DFT results

compound & space group & case & theory & remark & result & expt. \\
\hline
TiO & P-62m & +1.5% biaxial strain in the (0001) plane & DFT-r2SCAN & - & V/N 10.5 Å³/atom & unstrained TiO (Fm-3m): volume = 9.11 Å³/atom (diffraction) \\
Hf2VS3Se3 & P3m1, No. 156 & on the lattice of Hf2SnS3Se3 & HISS & - & largest single-site spin moment (m_max) 1.337 Bohr magnetons & - \\
Si7C & P-4m2, No. 115 & -0.8% biaxial strain in the (110) plane & LAK & - & strain energy 1.654 meV atom⁻¹; average of the two in-plane principal stresses (tension taken as positive) -1.863 GPa & - \\
Ra2MgF6 & I4/mmm & - & DFT-PBEsol & without LO-TO splitting & highest phonon wavenumber at q = 0 (without LO–TO splitting) 535 1/cm & - \\
ZnCd2Al2Te6 & P1, No. 1 & - & DFT-PBEsol & - & polycrystalline transverse sound velocity 1.689 km s⁻¹; Debye temperature ΘD from the average sound velocity 176.8 K & - \\
LaNbSe4 & I41/a, No. 88 & - & DFT-r2SCAN & - & E_f -1.33 eV atom⁻¹ & - \\
Ba2LaBiO6 & C2/m, No. 12 & -1.5% uniaxial strain along [010] & HSE12 & without LO-TO splitting & highest phonon wavenumber at q = 0 (without LO–TO splitting) 688 1/cm & - \\
layered lithium niobite & - & +0.8% biaxial strain in the (11-20) plane & DFT-PBEsol & - & wavenumber of the lowest-lying optical phonon at the Brillouin zone centre (negative if imaginary) 65.42 1/cm; orientation-averaged phonon thermal conductivity at 300 K 18.72 W m⁻¹ K⁻¹; in-plane (⊥ c) lattice thermal conductivity at 300 K 25.99 W m⁻¹ K⁻¹; phonon thermal conductivity along the c-axis at 300 K 4.169 W m⁻¹ K⁻¹; mean κ_lat of the monoisotopic crystal at T = 300 K 19.02 W m⁻¹ K⁻¹ & - \\
BaAg2SiS3Se & P1, No. 1 & - & revTPSS & doubtful: it includes the strain energy of another functional's geometry & E_f -0.87 eV atom⁻¹ & - \\
Cu2Hg2In2Te3S3 & P1, No. 1 & - & DFT-r2SCAN & - & computed VBM–CBM gap 0.00 eV & - \\
HfTiZnIn & P4mm & - & DFT (LDA) & - & density of states N(E) averaged over approximately EF ± 0.2 eV 0.913 states/eV per atom; average Fermi velocity 2.707 10⁵ m/s & - \\
Se2S & C2, No. 5 & -0.5% biaxial strain in the (010) plane & HSE06+D3 & - & V/N 29.0 Å³/atom & - \\
Pb2SSe & I-42d, No. 122 & - & PET-OMat-S (machine-learned potential) & without LO-TO splitting & highest phonon wavenumber at q = 0 (without LO–TO splitting) 186 1/cm & - \\
CaYIr2 & P4/mmm, No. 123 & - & PET-OMat-S (machine-learned potential) & - & wavenumber of the lowest-lying optical phonon at the Brillouin zone centre (negative if imaginary) 93.80 1/cm & - \\
Sc2ZrN3 & Immm, No. 71 & - & DFT-PBEsol & - & density of states N(E) averaged over approximately EF ± 0.2 eV 0.186 states/eV per atom & - \\
dimanganese nitride (Mn2N) & P63/mmc, No. 194 & +3.6% biaxial strain in the (0001) plane, other dimensions held & DFT (LDA) & - & density of states N(E) averaged over approximately EF ± 0.2 eV 0.865 states/eV per atom & - \\